[r2SCAN] RbNa2Au3BiSb (R3m): cell volume per atom = 27.7 Å^3/atom
[PBEsol] YCo3 (R-3m), +1.6% uniaxial strain along [0001]: cell volume per atom = 14.0 Å^3/atom [experiment: unstrained YCo3 (R-3m): volume = 14.79 Å³/atom (diffraction)]